crystal	space group	system	functional	remark	result	expt.
monoclinic CaOF	C2/m, monoclinic	-	PBEsol	-	static dielectric constant 8.5	-
C12H12S4	P21/c	at 4 GPa	r²SCAN+D3(BJ)	-	lattice constant a 5.903 Å; lattice constant b 12.96 Å; lattice constant c 12.54 Å; density 1.973 g/cm³; mean distance to the nearest neighbour 1.235 Å; shortest distance from S to its first shell of neighbours 1.728 Å	-
orthorhombic Ge4H11NO2Te	Pmn2_1, orthorhombic	-	rVV10	-	hole mass (harmonic mean over directions) 2.348 m_e	-
hexagonal GaFe2C	P-6m2, hexagonal	-2% biaxial strain in the (10-10) plane	HSE06	-	magnetic moment 0.00 μB/atom	-
C4H2N4S4	C2/c	-	r²SCAN+D3(BJ)	doubtful	hole mass (harmonic mean over directions) 3.227 m_e	-
tetragonal Ag2Hg5V	I4/mmm, tetragonal	-	HSEsol	-	density of states within about 0.2 eV of the Fermi level 0.270 states/eV per atom; spin polarisation near the Fermi level -13.13 %; largest spin moment on one atom 3.171 μB	-
rhombohedral RhCoCl6	R-3, rhombohedral	-	HSE06	-	largest spin moment on one atom 2.645 μB	-
antiperovskite InSc3N	-	-	HSE06	-	density of states within about 0.2 eV of the Fermi level 0.384 states/eV per atom	-
tetragonal Co4Hf5Ge	P4/mmm, tetragonal	-	PET-OMat-S (machine-learned potential)	-	elastic constant C11 208.2 GPa; elastic constant C12 112.3 GPa; elastic constant C13 98.36 GPa; elastic constant C33 204.9 GPa; elastic constant C44 -17.67 GPa	-
triclinic C6H6Br2N2O	P-1, triclinic	-	HSE06+D3(BJ)	-	formation energy -0.23 eV/atom	-
SnC2N2Se2	P-1	-	HSE06	-	computed band gap 2.85 eV	-
vysotskite (palladium sulfide)	-	+2.4% uniaxial strain along [100]	HSE06	-	lattice constant c 6.575 Å; density 6.637 g/cm³; mean distance to the nearest neighbour 2.330 Å; shortest distance from Pd to its first shell of neighbours 2.312 Å; longest distance from Pd to its first shell of neighbours 2.368 Å; mean transverse strain -0.782 %	unstrained PdS (P42/m): density 6.7 g/cm³ (300 K); unstrained PdS (tetragonal, P42/m): a = 6.429, c = 6.611 Å (single crystal, X-ray diffraction)
orthorhombic Nb3W2Ta3	Imm2, orthorhombic	-	PET-OMat-S (machine-learned potential)	-	formation energy -0.01 eV/atom	-
triclinic GaY3Se4S2	P1, triclinic	+1.2% biaxial strain in the (001) plane	PET-OMat-S (machine-learned potential)	-	energy relative to the unstrained cell 2.010 meV/atom; mean in-plane stress, positive in tension 1.052 GPa	-
orthorhombic Pt5Cr	Cmmm, orthorhombic	-	PBEsol	-	lattice constant a 3.854 Å; lattice constant b 11.65 Å; lattice constant c 3.894 Å; density 19.51 g/cm³; mean distance to the nearest neighbour 2.697 Å	-
rhombohedral tantalum disulfide	R-3m, rhombohedral	-	RPA@r²SCAN	doubtful: it includes the strain energy of another functional's geometry	formation energy -1.20 eV/atom	TaS2 (P63/mmc): formation enthalpy -354 kJ/mol (powder, Kubaschewski's thermochemical tables)